Calculations on the (001) surface of PdBiSb in P-1 (12.6 Å film) with AM05 yield a work function of 3.85 eV.
Experimentally, Re (P63/mmc) has a volume of 14.71 Å³/atom (diffraction). With PBEsol, we obtain for hcp Re a volume of 14.6 Å³ per atom.
With LDA, we obtain for a neutral missing O atom (v(O)) (2-fold site) in MgPb3O4 in P4mm (32-atom host supercell, chemical potentials taken from the elemental phases) (remark: doubtful: it includes the strain energy of another functional's geometry) a defect formation energy of 5.00 eV.
Experimentally, undoped YNbO4 (C2/c) has a band gap of 4.1 eV (powder, absorption edge and luminescence excitation). Calculations on a La atom occupying an Y lattice site (La(Y)) in YNbO4 in P21 (sublattice concentration 1/4) with PBEsol yield a calculated widest gap near the Fermi level of 2.424 eV and a calculated gap between filled and empty levels of 2.424 eV.
With PBEsol, we obtain for the (010) InAlN2 surface in Pna21 (6.6 Å thin film) a mean distance to the nearest neighbour of 1.898 Å, a distance between the film's outermost nuclei of 5.291 Å and a shortest distance between two atoms of 1.791 Å.
With PBE, we obtain for the (110) rutile ZnF2 surface (6.8 Å thin film) a surface energy of 0.33 J/m².
Calculations on a (010) film of ScIn2AlN4 (film thickness ~8 Å, plane indexed on the ordered lattice, Sb replacing the outermost N atoms) with HSEsol yield a calculated band gap of 1.62 eV.
When bulk CsI (B2 (CsCl-type), Pm-3m) is measured, the band gap is 6.3 eV. Calculations on the (001) rock-salt CsI surface (7.6 Å thin film) with r2SCAN yield a calculated band gap of 4.70 eV.
Calculations on Mg4PdZn in C2/m with PBE yield a lattice constant a of 10.66 Å, a lattice constant b of 3.324 Å, a lattice constant c of 6.670 Å, a density of 3.983 g/cm³, a mean distance to the nearest neighbour of 2.770 Å and a β of the conventional cell of 108.4 °.
Calculations on the (11-20) In2GaAs3 surface in P3m1 (8.4 Å thin film) with PBE+D3(BJ) yield an ionization potential of 4.80 eV.
Calculations on the (100) CaCdF4 surface in C2/m (18.7 Å thin film) with PBEsol+D3 yield an ionization potential of 7.86 eV.
Calculations on WMoSTe3 in P3m1 with PBE0 yield a calculated widest gap near the Fermi level of 1.379 eV and a calculated gap between filled and empty levels of 1.379 eV.
Calculations on a sheet of TlGaSeTe in P63mc (1-layer-thick film) with r2SCAN+rVV10 yield a density of states within about 0.2 eV of the Fermi level of 0.056 states/eV per atom.
Calculations on the (11-20) WMoC2 surface in P-6m2 (7.2 Å thin film) with r2SCAN yield a surface energy of 3.74 J/m².
Calculations on C15 CaPt2 in Fd-3m with revPBE yield a density of states within about 0.4 eV of the Fermi level of 0.596 states/eV per atom.
With rSCAN, we obtain for a neutral Sc-on-Ge antisite in ScAuGe in P63mc (36-atom cell) (remark: doubtful: the average over energy may be far from the value at the Fermi level itself, and can even change the other way) a density of states within about 0.4 eV of the Fermi level of 0.240 states/eV per atom.